Computed values

Formula	Space group	System	Method	Atomic volume [A^3/atom]	measured
Al3 As2 In3 P4	Cm, No. 8	-	PET-OMAD-S (machine-learned potential)	23.7	-
Hf1 Ni2 Si2	I4/mmm, No. 139	uniaxially strained by -2% along [001]	MACE-MPA-0 (machine-learned potential)	13.6	-
cubic LaAlO3	Pm-3m, No. 221	-	SevenNet-l3i5+D3(BJ) (machine-learned potential)	10.8	volume 11.08 Å³/atom (diffraction)
C2 Si1 Ta1	P-4m2, No. 115	-	PET-OMat-S (machine-learned potential)	12.4	-